DFT results

HSE06@PBE run on InAlN2 (P3m1) finished: calculated smallest direct gap = 1.709 eV [measured: Al0.5In0.5N (alloy, wurtzite, P63mc): optical gap = 2.56 eV (film, sputtered on sapphire, degenerate n-type 10^20-10^21 cm-3, Burstein-Moss shifted)]
HSE03 run on (11-20) CuPt-type InAlP2 surface, thickness t = 10.0 Å finished: calculated smallest direct gap = 1.943 eV [measured: Al0.5In0.5P (alloy, F-43m): smallest direct gap = 2.69 eV (film, 5 K)]
PBE+D3(BJ) run on SnMgO2 (P21/m), (010) surface, 5.3 Å film finished: calculated smallest direct gap = 1.531 eV
HSEsol run on (11-20) Pb5S3SeTe surface (R3m), thickness t = 8.6 Å finished: calculated smallest direct gap = 1.697 eV
LDA run on ZnCd3Se4 (I-42m), atomically thin sheet, thickness 1 layer finished: calculated smallest direct gap = 1.947 eV
HSE06@PBE run on Al2InGa2P3As2 (Cm) finished: calculated smallest direct gap = 1.835 eV
LDA run on Pb3S2Se (P-3m1) (remark: doubtful: the gap is so narrow that the bands may be crossed or inverted) finished: calculated smallest direct gap = 0.043 eV
PBE0@PBE run on (001) MgZnO2 surface (I41/amd), thickness t = 6.4 Å finished: calculated smallest direct gap = 5.055 eV [measured: MgZnO2 (alloy, P63mc): band gap = 4.5 eV (film)]